| compound | space group | theory | remark | result | experimental value |
|---|---|---|---|---|---|
| tetragonal BaMn2Si2 | I4/mmm | r²SCAN+rVV10 | - | density 4.93 g/cm³; cohesive energy per atom 4.17 eV/atom; DOS at EF 0.208 per eV per atom | - |
| orthorhombic Ca2Pt2Tl | Immm | r2SCAN | - | density 9.82 g/cm³; decomposition energy (negative if stable) 26 meV per atom; cohesive energy per atom 4.35 eV/atom; DOS at EF 0.43 per eV per atom | - |
| tetragonal KNi4Be2As2 | P4/mmm | r2SCAN | - | density 5.55 g/cm³; decomposition energy (negative if stable) 44 meV per atom; cohesive energy per atom 4.06 eV/atom; DOS at EF 0.39 per eV per atom | - |
| monoclinic Na2CrO3 | C2/c | r²SCAN+U | - | mean atomic volume 12.7 Å^3/atom | - |
| rhombohedral Li2MgB2F2 | R3m | PBE | - | formation enthalpy -1.61 eV/atom | - |
| tetragonal Hf2Fe2SbTe | P-4m2 | PBE | - | largest atomic magnetic moment 0.52 μ_B; Js 0.10 T; modulus of the electron spin polarization P(EF) 79 %; energy advantage of parallel spin alignment over the best alternative arrangement 3 meV per magnetic atom | - |
| C40 VSi2 | P6422 | PBE | - | modulus of rigidity 148 GPa; Young's modulus E 345 GPa | shear modulus = 147.9 GPa (single crystal, Hill average of measured single-crystal elastic constants), Young's modulus = 331 GPa |
| monoclinic iodine monofluoride (IF) | C2/c | r2SCAN | - | computed electronic band gap 1.17 eV | - |
| orthorhombic RbLiReCl6 | Pmmm | r²SCAN+rVV10 | - | density 3.38 g/cm³; decomposition energy (negative if stable) 176 meV per atom; cohesive energy per atom 3.42 eV/atom | - |
| rhombohedral Mg19Al6O28 | R-3m | r²SCANh | - | magnetization M 0.00 μB per atom | - |
| tetragonal sodium zinc antimonide (NaZnSb) | P4/nmm | r2SCAN | - | mean atomic volume 24.2 Å^3/atom | volume = 24.61 Å³/atom (diffraction) |
| tetragonal NaAlTe2 | I4/mcm | PBE | - | mean atomic volume 29.7 Å^3/atom | - |
| half-Heusler TiPtSb | - | r2SCAN | - | computed electronic band gap 0.00 eV | - |
| tetragonal Cu2CrO4 | I4_1/amd | HSE06 | - | HSE06 band gap 1.56 eV | - |
| cubic Ta2RhIrSn2 | F-43m | r2SCAN | - | mean atomic volume 19.6 Å^3/atom | - |
| hexagonal YbGa2 | P6_3/mmc | PBE | - | modulus of rigidity 44.1 GPa; Young's modulus E 105 GPa | - |
| cubic Pt8B | Fm-3m | r2SCAN | - | magnetization M 0.00 μB per atom | - |
| ScSeI | P3m1 | r²SCAN+rVV10 | - | magnetization M 0.00 μB per atom | - |
| cubic Cs2RbInBr6 | Fm-3m | r²SCAN+rVV10 | - | magnetization M 0.00 μB per atom | - |
| tetragonal PrSiB3 | I-4m2 | PBE | - | modulus of rigidity 84 GPa; Young's modulus E 209 GPa | - |
| rhombohedral SrVI6 | R3 | r²SCAN+rVV10 | - | magnetization M 0.12 μB per atom | - |
| cubic Mn3ScAl4O12 | Im-3 | r²SCAN+U | - | density 4.67 g/cm³; decomposition energy (negative if stable) 50 meV per atom | - |
| Fe2IrSi | P4/nmm | r2SCAN | - | largest atomic magnetic moment 2.94 μ_B; Js 1.24 T; modulus of the electron spin polarization P(EF) 20 %; energy advantage of parallel spin alignment over the best alternative arrangement 57 meV per magnetic atom | - |
| tetragonal LuScPtZn | P4/nmm | r2SCAN | - | compression modulus 110 GPa | - |
| cubic Cs2NaRuF6 | Fm-3m | r2SCAN | the magnetic order is undecided | magnetization M 0.00 μB per atom | - |
| Heusler Fe2MnAl | Fm-3m | PBE | - | density 7.06 g/cm³; decomposition energy (negative if stable) -4 meV per atom; cohesive energy per atom 4.48 eV/atom | - |
| rhombohedral KLiSc2Se4 | R-3m | r²SCAN+rVV10 | - | formation enthalpy -1.86 eV/atom | - |
| orthorhombic CsPS3 | C222_1 | HSE06 | - | computed Eg^dir 3.78 eV | - |
| Hf6Rh3Au4Sn7 | R3 | r2SCAN | - | magnetization M 0.00 μB per atom | - |
| monoclinic CsMoF4 | C2 | r2SCAN | - | density 4.03 g/cm³; cohesive energy per atom 4.40 eV/atom | - |
| monoclinic Na2Mn5Cl12 | P2/m | r²SCAN+U+rVV10 | the magnetic order is undecided | magnetization M 1.32 μB per atom | - |
| monoclinic LaSnSb4 | P2_1/m | r2SCAN | - | mean atomic volume 31.7 Å^3/atom | - |